Computed values

PtGe (Imm2) | DFT-HSE06 | density of states N(E) averaged over approximately E<sub>F</sub> ± 0.4 eV 0.334 states/eV per atom
Mg<sub>3</sub>BN<sub>3</sub> (P6<sub>3</sub>/mmc), under an applied pressure of 12 GPa | DFT-r2SCAN | cell volume per atom 11 Å³ per atom; vs lab value: Mg3BN3 (P63/mmc) at ambient pressure: volume 12.46 Å³/atom (diffraction)
Ga<sub>2</sub>CS (I-42d), biaxially strained by -3.6% in the (100) plane | DFT-HSE06 | computed minimum direct band gap 2.229 eV
Hf3ZrTi2Au3Cu3 (Cmm2) | DFT-PBEsol (remark: doubtful: it relaxed to a cell whose proportions differ from the given one's by over 8%) | incompressibility 148 GPa
KCsSe<sub>6</sub>At<sub>2</sub> (R3) | DFT-PBEsol (remark: doubtful) | hole eff. mass (directional harmonic avg.) 5.776 mₑ
PbHgSe<sub>2</sub> (P-4m2), biaxially strained by +1% in the (110) plane | DFT-r2SCAN | elastic strain energy 0.369 meV per atom | average in-plane stress (tensile positive) 0.167 GPa
CaBaAs<sub>12</sub> (Pm) | DFT-PBEsol (remark: without LO-TO splitting) | top zone-centre optical mode 224 1/cm
InAl<sub>2</sub>P<sub>3</sub> (P6<sub>3</sub>22) | PET-OMAD-S (machine-learned potential) (remark: without LO-TO splitting) | top zone-centre optical mode 342 1/cm
CsAgOsO4 (I-4), on the lattice of CsNaOsO4 | r2SCAN+D3(BJ) (remark: without LO-TO splitting) | top zone-centre optical mode 870 1/cm
LiH3SO (C2/m) | PBEsol+D3 | cell volume per atom 11 Å³ per atom
ZnPd<sub>2</sub>CaSr (Imm2) | DFT-HSE06 | cell volume per atom 23 Å³ per atom
Sc<sub>2</sub>Te<sub>3</sub> (C2/c) | DFT-HSE06 | cell volume per atom 30 Å³ per atom; vs lab value: Sc2Te3 (Fddd): volume 29.41 Å³/atom (298 K, diffraction)
Sn<sub>2</sub>CaGe<sub>2</sub> (C2/m) | DFT (LDA) | density of states N(E) averaged over approximately E<sub>F</sub> ± 0.4 eV 0.296 states/eV per atom
Ca2AgAuP2 (C2/m) | DFT-r2SCAN | density 5.944 g/cm3 | average nearest-neighbour interatomic distance 2.693 angstrom | a-axis length 17.33 angstrom | lattice parameter b 4.295 angstrom | cell parameter along the c axis 7.422 angstrom | conventional unit cell angle β 115.3 deg
Ti<sub>3</sub>TeO<sub>5</sub> (P31m) | SCAN+rVV10 | heat of formation -2.8 eV/atom
Ba2HfS2Se2 (I4/mmm) | DFT (LDA) | electron band mass 0.23 mₑ